Simulation summary

formula, space group, case, theory, result, lab value
sinoite (Si₂N₂O), -, "biaxial ε∥ = +2.4%, (010) plane", PBEsol, lattice constant a 9.145 Å; b 5.454 Å; lattice parameter c 4.985 Å; mass density 2.676 g/cc; mean nearest-neighbour distance 1.685 Å; shortest Si–neighbor distance in the first coordination shell 1.647 Å, "Si2N2O (Cmc21): a = 8.891, b = 5.478, c = 4.83 Å (diffraction, on the paper's own axes); unstrained Si2N2O (orthorhombic, Cmc21): density = 2.81 g/cm³ (theoretical (full) density)"
Ca₂WTeO₈, No. 82, -, r2SCAN, lattice constant a 5.263 Å; lattice parameter c 11.36 Å; mass density 5.483 g/cc; mean nearest-neighbour distance 1.920 Å; shortest O–neighbor distance in the first coordination shell 1.802 Å; longest O–neighbour distance in the first coordination sphere 1.829 Å, -